First-principles data

Tl2Mn2O7 [Fd-3m] | r2SCAN | cell volume per atom 11.0 Å³ per atom
CaO2 (calcium dioxide) [Pa-3, No. 205] | r2SCAN | cell volume per atom 13.2 Å³ per atom
Cu4Sc5Zr10N20 [C2/m] | r2SCAN | cell volume per atom 13.1 Å³ per atom
rock-salt MgS [Fm-3m] | a fit to the RPA's screening (on r2SCAN's bands) | screening wavenumber 1.29 Å⁻¹
HgGa2O4 [Fd-3m] | HSE06 | theoretical direct band gap 2.22 eV | bandgap calculated with spin–orbit coupling (SOC) 2.13 eV | ρ_calc 8.20 g/cm3 | ΔE vs. competing phases 44 meV per atom
Sn2Ge7Si6 [C2221] | r2SCAN+rVV10 | ρ_calc 4.37 g/cm3 | cohesive energy of the solid 4.23 eV per atom
Co2FeGa [Fm-3m] | r2SCAN | modulus of rigidity 105 GPa | elastic modulus (E) 269 GPa
CaB2C2 [I4/mcm] | G0W0@r2SCAN | G0W0-corrected r2SCAN minimum direct band gap 1.62 eV | energy of the minimum direct gap above E_g in r²SCAN-based G₀W₀ 0.60 eV
ScHf2CN2 [P4/nmm, No. 129] | r2SCAN | ρ_calc 10.36 g/cm3 | ΔE vs. competing phases 13 meV per atom | cohesive energy of the solid 7.47 eV per atom | N(E_F) 0.18 per eV per atom
MnTi7O16(2-12) [P-1, No. 2] | r2SCAN | E_ad of NH3 on a metal(loid) cation -1.95 eV
HfO2 (hafnium(IV) oxide) [Pbca, No. 61] | HSE06 | theoretical electronic band gap 5.66 eV [lab value: HfO2 (monoclinic, P21/c): band gap = 5.7 eV]
Ca5Si4B30 [Amm2] | r2SCAN | magnetization M 0.00 Bohr magnetons per atom
olivine-type calcium thiosilicate | an estimate of Ce³⁺'s light (r2SCAN+U ΔSCF and a learned potential's force constants, scaled to measurement) | estimated E_em (Ce³⁺, 5d→4f) 2.33 eV
Cu3Pt3Ru4Ir2O24 [Immm, No. 71] | r2SCAN (remark: the magnetic order is undecided) | magnetization M 0.04 Bohr magnetons per atom
LaBiO3 [R-3m, No. 166] | r2SCAN+U | incompressibility 44 GPa
Ta2Co2GaSb [I-42d, No. 122] | r2SCAN+rVV10 | fully quasi-harmonic mean linear thermal expansivity at T = 300 K computed with r2SCAN 6.5 ppm/K | percentage of the positive CTE contribution offset by negative-Grüneisen modes at 300 K (r2SCAN) 0.00 %
CsAsSe2 [C2/c] | r2SCAN | cell volume per atom 38.0 Å³ per atom [lab value: CsAsSe2 (Pbca): volume = 34.04 Å³/atom (diffraction)]
Ba3Ge2Si2Te [Cm] | r2SCAN | r2SCAN electronic dielectric constant 8.98
Ti6TeS14(0001) [R-3, No. 148] | r2SCAN+rVV10 | E_vac − E_VBM 6.40 eV
Sr4Cd2As2Se3 [P-3m1, No. 164] | G0W0 with spin-orbit coupling | theoretical electronic band gap 1.71 eV
Ti2VW [Fm-3m, No. 225] | r2SCAN+rVV10 | cell volume per atom 15.8 Å³ per atom
K2Bi(BO3)(CO3) [R-3m, No. 166] | r2SCAN+rVV10 | cell volume per atom 14.2 Å³ per atom
In30SnMoO32 [P4mm] | r2SCAN | ρ_calc 5.93 g/cm3 | ΔE vs. competing phases 40 meV per atom | cohesive energy of the solid 4.19 eV per atom | N(E_F) 0.03 per eV per atom
Hf2Co3Be [R-3m] | r2SCAN (remark: the magnetic order is undecided) | magnetization M 0.45 Bohr magnetons per atom